SrPd$_{2}$SiP (No. 107) by r²SCAN+SOC -> average volume per atom 18.0 A^3/atom
IrCu (No. 129) by DFT-r2SCAN -> average volume per atom 13.0 A^3/atom
Y$_{2}$CN$_{2}$O$_{2}$ (No. 164) by SCAN+rVV10 -> average volume per atom 13.8 A^3/atom
HfSnO4 (C2/m) by BEEF-vdW -> average volume per atom 15.0 A^3/atom
SnMoS$_{4}$ (No. 8), +1.5% biaxial strain in the (100) plane by r²SCAN+rVV10 -> average volume per atom 21.0 A^3/atom
Zr$_{2}$Ag$_{2}$AlGa (No. 187) by DFT-r2SCAN -> average volume per atom 18.4 A^3/atom
Cs$_{2}$SiP$_{2}$ (No. 72) by MACE-MPA-0 (machine-learned potential) -> average volume per atom 32.9 A^3/atom; vs experiment: volume 32.66 Å³/atom (diffraction)
Nb$_{2}$Ta$_{2}$GeSi (No. 99) by r²SCAN+SOC -> average volume per atom 16.9 A^3/atom
LiAgAl$_{2}$ (No. 123) by PET-OMat-S (machine-learned potential) -> average volume per atom 15.9 A^3/atom
infinite-layer CaCuO$_{2}$ by MS-PBEl -> average volume per atom 12.1 A^3/atom
ZrHf2S3Se3 (P3m1) by r²SCAN+D3(BJ) -> average volume per atom 23.9 A^3/atom
Cd3ZnS2Se2 (P3m1) by PET-OMat-S (machine-learned potential) -> average volume per atom 26.4 A^3/atom
FeSi (Pm-3m), +1% biaxial strain in the (110) plane by TPSS -> average volume per atom 10.3 A^3/atom
Mg2ZnAs2 (P3m1) by DFT-PBEsol -> average volume per atom 19.8 A^3/atom
Hg$_{2}$Mg$_{2}$STe$_{2}$Se (No. 38) by vdW-DF-cx -> average volume per atom 30.3 A^3/atom
SrAu2Sn2 (P21/m) by BEEF-vdW -> average volume per atom 27.0 A^3/atom
Li$_{2}$ScTlS$_{2}$Se$_{2}$ (No. 1) by PET-MAD-S 1.6 (machine-learned potential) -> average volume per atom 25.0 A^3/atom
Zn2InN (R-3m) by DFT-HSE06 -> average volume per atom 15.4 A^3/atom
Mg2In3 (R-3m) by DFT-HSE06 -> average volume per atom 24.1 A^3/atom
BeZn$_{3}$Te$_{4}$ (No. 115), -1.2% biaxial strain in the (100) plane by DFT-PBEsol -> average volume per atom 26.0 A^3/atom
Cu2ZnAl2Se5 (Cm) by r²SCANh -> average volume per atom 21.8 A^3/atom
SrPdO3 (P63mc) by r²SCAN+D3(BJ) -> average volume per atom 13.7 A^3/atom
CdInAlO$_{4}$ (No. 74) by DFT-r2SCAN -> average volume per atom 12.1 A^3/atom
TiMoPtNi (No. 47) by DFT-HSE06 -> average volume per atom 13.9 A^3/atom